Simulation summary

Within r2SCAN+U, Ti₄HfPb₅O₁₅ [#8] is found to have a formation energy of -2.60 eV atom⁻¹.
TiAl2 [Cmmm] was studied in DFT (r2SCAN), where its Wulff-averaged surface energy equals 1.679 J m⁻², its flatness of the crystal's equilibrium form equals 1.06, its elongation of the equilibrium morphology equals 1.06, its sphericity Ψ of the equilibrium particle shape equals 0.91 and its formation energy of a 5-nanometer particle equals -0.250 eV atom⁻¹.
Sr2ZnN2 [I4/mmm] was studied in DFT (r2SCAN), where its shear modulus equals 38 GPa and its E equals 97 GPa.
Within r2SCANh, Ti₃Zr₅Pb₈O₂₄ [#107] (spin-paired calculation) is found to have a calculated E_gap of 3.39 eV.
Within hybrid DFT (HSE06), CuGePS [#160] is found to have a calculated direct band gap of 0.76 eV and a bandgap calculated with spin–orbit coupling (SOC) of 0.63 eV.
Within DFT (r2SCAN), Sc₅Se₄S [#87] is found to have a calculated E_gap of 0.00 eV.
Within r2SCAN+U, Ca₃Ni₃As₄O₁₆ [#14] is found to have a theoretical density of 4.12 g/cm^3 and an energy above the lowest-energy combination of other phases of 31 meV/atom.
When Ta3As (C2/c) is measured, the volume is 17.00 Å³/atom (diffraction). Within DFT (r2SCAN), Ta₃As [#133] (spin-paired calculation) is found to have a V/N of 17.1 Å3/atom.
Cd₃MgS₄ [#31] was studied in HSE06+D3, where its calculated E_gap equals 2.86 eV.
KLaMo2O8 [C2/m] was studied in r2SCAN+rVV10, where its calculated direct band gap equals 3.45 eV.
Hf5Si3 [P63/mcm] was studied in RPBE (remark: −1.08 eV and −1.24 eV on other faces), where its DFT (RPBE) adsorption energy for H* equals -1.32 eV.
Within a fit to the RPA's screening (on r2SCAN's bands), KNb3O8 [P21/m] is found to have an inverse screening radius of 1.34 Å⁻¹.
Within DFT (r2SCAN), Bi₄O₄Se₃ [#38] is found to have a formation energy of -0.90 eV atom⁻¹.
C4S6 [P21/c] was studied in r2SCAN+rVV10, where its calculated E_gap equals 1.77 eV.
Within hybrid DFT (HSE06), Bi2Sn3Te6 [R-3m] is found to have a calculated direct band gap of 0.56 eV.
Ga₂Zn₃Cu₄ [#123] was studied in r2SCAN+rVV10, where its formation energy equals -0.10 eV atom⁻¹.
Within hybrid DFT (HSE06), PdFeSr₂O₆ [#87] is found to have a calculated E_gap of 0.00 eV.
Within an optimally tuned hybrid with spin-orbit coupling, Hf₇Sr₂O₁₆ [#148] is found to have a calculated E_gap of 6.98 eV.
Within DFT (r2SCAN), NiTb₅S₄ [#12] is found to have a formation energy of -1.92 eV atom⁻¹.
Within r2SCAN+rVV10, Ti5Sn3 [P63/mcm] is found to have a shear modulus of 55 GPa and an E of 144 GPa.
Ga₃LaSrO₇ [#35] was studied in hybrid DFT (HSE06), where its calculated direct band gap equals 5.04 eV.
Within DFT (r2SCAN), the (311) surface of Heusler Ni2NbGa [Fm-3m] (no spin) is found to have a surface energy γ of 2.22 J m⁻².
Sn₃AgTe₄ [#13] was studied in r2SCAN+rVV10, where its shear modulus equals 20 GPa and its E equals 54 GPa.
CuHg2BS4 [I-42m] was studied in hybrid DFT (HSE06), where its calculated direct band gap equals 1.51 eV and its bandgap calculated with spin–orbit coupling (SOC) equals 1.37 eV.
CdAuZr [#194] was studied in hybrid DFT (HSE06), where its calculated E_gap equals 0.00 eV.
Within DD-r2SCANH with spin-orbit coupling, YBi2O4Br [P4/mmm] is found to have a DD-r²SCANH Eg(min. direct) − Eg(fundamental) of 0.56 eV.
Within PBE0, MnSr₂₃Ba₈O₃₂ [#47] is found to have a V/N of 18.1 Å3/atom.
Within r2SCAN, against HSE06's band edges, a germanium substitutional on oxygen in wurtzite zinc(II) oxide is found to have a peak emission energy Eem of the defect of 0.37 eV and a classical carrier capture barrier ΔEb of 0.02 eV.
Within DFT (r2SCAN), Sc6NpO12 [R-3] is found to have an elongation of the equilibrium morphology of 1, a flatness of the crystal's equilibrium form of 1.24, a proportion of the equilibrium particle surface occupied by the dominant facet type of 45 %, a Wulff-averaged surface energy of 1.14 J m⁻², a formation energy of a 5-nanometer particle of -3.576 eV atom⁻¹ and a sphericity Ψ of the equilibrium particle shape of 0.88.
Within hybrid DFT (HSE06), Ba₈Ge₇SiO₂₄ [#1] is found to have a V/N of 17.1 Å3/atom.
A neutral missing oxygen atom in rubidium lanthanum tungstate (RbLaW₂O₈) [#12] was studied in DFT (r2SCAN), where its ΔM_tot per vacancy equals 0.00 μ_B.
Within DFT (r2SCAN), ZnBaGeSe₄ [#40] is found to have a V/N of 29.3 Å3/atom.